DFT results

Within a calculation of effective masses (r2SCAN on HSE06+D3's structure, without spin-orbit coupling), NaAgCl2 (P4/mmm) is found to have a lowest hole effective mass in any crystal direction of 0.46 mₑ, a maximum eigenvalue of the hole effective-mass tensor of 1.26 mₑ, a VB1–VB2 splitting at the VBM of 0.08 eV, a smallest vertical gap to the next band up among states near the conduction band edge of 3.45 eV and a minimum VB1–VB2 splitting over states near the VBM of 0.01 eV.
Ga5Si11As4 (P-4m2, tetragonal) was studied in PBEsol, Reuss's bound at 300 K, where its bulk modulus in the Reuss approximation at 300 K calculated with the PBEsol functional equals 78.8 GPa.
Within DFT (r2SCAN), NbON (Pca21) is found to have a ρ of 6.49 g/cm^3, an energy relative to the most stable decomposition products of 48 meV atom⁻¹ and a cohesive energy of 6.61 eV per atom.
BiHfCl6 (P-1) was studied in r2SCAN+rVV10, where its ρ equals 4.11 g/cm^3, its energy relative to the most stable decomposition products equals 88 meV atom⁻¹ and its cohesive energy equals 3.81 eV per atom.
Within optB88-vdW, Hg2SCN (P-1, triclinic) is found to have a volume per atom of 22.5 Å³ per atom.
Within DFT (r2SCAN), Ni3Tl2S4 (Fmmm, orthorhombic) (remark: without LO-TO splitting) is found to have a highest phonon wavenumber at q = 0 (without LO–TO splitting) of 376 1/cm.
Within DFT (r2SCAN), TlAu2Pa (Fm-3m, cubic) is found to have a formation enthalpy of -0.30 eV per atom.
AuSbTe (Pca21, orthorhombic) was studied in r2SCAN+D4, where its calculated bandgap equals 0.36 eV.
dipotassium dimolybdate (P21/c, monoclinic) was studied in r2SCAN+rVV10, where its pressure coefficient of the mean refractive index equals 17.27 10⁻³ per GPa, its maximum stress-optic constant C equals 24.9 per TPa, its highest AO figure of merit for longitudinal acoustic waves equals 47.51 10⁻¹⁵ s³/kg and its max. Brillouin FOM (n⁷p²/ρv) equals 799.1 10⁻⁹ m² s/kg.
SnTi2O5 (Pmmn, orthorhombic) was studied in DFT (r2SCAN), where its VB1–VB2 splitting at the VBM equals 0.25 eV, its smallest vertical gap to the next band up among states near the conduction band edge equals 0.40 eV and its minimum VB1–VB2 splitting over states near the VBM equals 0.00 eV.
CaBe2Sb2 (P-3m1) was studied in r2SCAN+rVV10, where its formation enthalpy equals -0.40 eV per atom.
VTiSi4 (F222, orthorhombic) was studied in DFT (r2SCAN), where its volume per atom equals 13.2 Å³ per atom.
Zn4Mg2Lu (I4/mmm, tetragonal) was studied in DFT (r2SCAN), where its net magnetization equals 0.00 μ_B/atom.
Within DFT (PBEsol), NbZrC2 (P63/mmc, hexagonal) is found to have an Allen–Dynes logarithmic average frequency of 31.5 meV, a London penetration depth λL in the clean limit of 74 nm, a ξ_clean of 7 nm, a Fermi-surface variation of the superconducting energy gap Δ of 19 % and a product λ⟨ω²⟩ of EPC constant and mean square phonon frequency of 2165 meV².
Within PBEsol, at 300 K with vibrations, Tl12PdCe4 (Im-3m, cubic) is found to have a PBEsol volume at 300 K including vibrational effects of 26.29 Å³ per atom.
tantalum oxide tribromide (Immm, orthorhombic) was studied in the Bethe-Salpeter equation (on r2SCAN's bands), where its S1 exciton binding energy (BSE) equals 0.796 eV, its energy offset ΔE of the lowest optically bright exciton from the lowest singlet state equals 160 meV, its first bright exciton's total oscillator strength equals 0.84 per nm³, its f_osc (first bright exciton, optimal polarization) equals 2.5 per nm³ and its singlet–triplet energy gap ΔEST equals 513.9 meV.
BaNa2K2Sb2 (P-6m2, hexagonal) was studied in r2SCAN+rVV10, where its ρ equals 3.40 g/cm^3, its energy relative to the most stable decomposition products equals 26 meV atom⁻¹ and its cohesive energy equals 2.47 eV per atom.
GeSb2I2 (R-3m, rhombohedral) was studied in hybrid DFT (HSE06), where its calculated bandgap equals 1.18 eV.
Within DFT (r2SCAN), OsSbSe (P21/c, monoclinic) is found to have a maximum eigenvalue of the hole effective-mass tensor of 1.93 mₑ, a VB1–VB2 splitting at the VBM of 0.34 eV, a smallest vertical gap to the next band up among states near the conduction band edge of 0.20 eV, a minimum VB1–VB2 splitting over states near the VBM of 0.00 eV and a highest conduction- or valence-band effective mass m* in any direction of 3.44 mₑ.
V2ThPbO8 (I-4m2, tetragonal) was studied in DFT (r2SCAN), where its ρ equals 6.16 g/cm^3, its energy relative to the most stable decomposition products equals -26 meV atom⁻¹ and its cohesive energy equals 6.22 eV per atom.
Within r2SCAN, from the optical spectrum, Cu2CaSi2 (I4/mmm, tetragonal) is found to have a free-carrier plasma energy of 5.95 eV.
ZrV2O6F2 (P-3m1) was studied in r2SCAN+rVV10 (remark: without LO-TO splitting), where its highest phonon wavenumber at q = 0 (without LO–TO splitting) equals 1029 1/cm.
Rb2SeBr2Cl4 (I4/mmm, tetragonal) was studied in hybrid DFT (HSE06), where its calculated bandgap equals 2.59 eV.
Within hybrid DFT (HSE06), AgBiP2S6 (C2) is found to have a calculated minimum direct band gap of 2.79 eV, a ρ of 3.60 g/cm^3 and an energy relative to the most stable decomposition products of -13 meV atom⁻¹. Experimentally, AgBiP2S6 (P-1) has a band gap of 1.7 eV (powder, 295 K, diffuse reflectance).
AgCa2LiAs2 (Pmc21, orthorhombic) was studied in DFT (r2SCAN), where its maximum eigenvalue of the hole effective-mass tensor equals 1.05 mₑ, its VB1–VB2 splitting at the VBM equals 0.23 eV, its smallest vertical gap to the next band up among states near the conduction band edge equals 0.67 eV, its minimum VB1–VB2 splitting over states near the VBM equals 0.14 eV and its averaged effective mass of the heavier carrier type (electron or hole) equals 0.53 mₑ.
ordered MnSe0.5S0.5 (P-6m2, hexagonal) was studied in DFT (r2SCAN), where its conduction-band density of states effective mass equals 2.24 mₑ, its lightest principal electron mass equals 0.62 mₑ, its electron effective mass in the heaviest direction equals 2.54 mₑ, its interband spacing to the next-higher band at the electron band edge equals 1.53 eV, its valence-band DOS effective mass equals 0.81 mₑ and its lowest hole effective mass in any crystal direction equals 0.35 mₑ.
Within DFT (PBEsol), Al2Cu2Si3P7 (C2, monoclinic) is found to have a direction-averaged CLTE (PBEsol, full QHA, T = 300 K) of 4.0 10⁻⁶/K and a PBEsol thermal expansion mode cancellation ratio −α_neg/α_pos at 300 K of 28 %.
WZrK2O6 (Fm-3m, cubic) was studied in DFT (r2SCAN), where its high-frequency dielectric constant ε∞ equals 4.95, its minimum optical vibrational frequency equals 76 1/cm, its highest zone-centre phonon wavenumber with the longitudinal-optical (LO) correction equals 912 1/cm, its largest principal refractive index equals 2.23 and its largest principal value of Z*(Zr) equals 7.60 e.
Within DFT (r2SCAN), Ac2MgSnO6 (R-3) is found to have a calculated minimum direct band gap of 4.81 eV.
Within an independent-particle absorption spectrum (r2SCAN+rVV10, shifted to HSE06's gap), PtLu6Cl10 (P-1, triclinic) is found to have a birefringence at a wavelength of 589 nm of 0.637, an index of refraction at 589 nm of 2.88 and a calculated optical absorption edge minus bandgap of 0.20 eV.
BiCaO2I (I4mm, tetragonal) was studied in r2SCAN+rVV10, where its pressure coefficient of the mean refractive index equals 15.73 10⁻³ per GPa, its maximum stress-optic constant C equals 15.77 per TPa and its highest AO figure of merit for longitudinal acoustic waves equals 35.2 10⁻¹⁵ s³/kg.
MgHg2F4 (I4mm) was studied in r2SCAN+rVV10, where its formation enthalpy equals -2.28 eV per atom.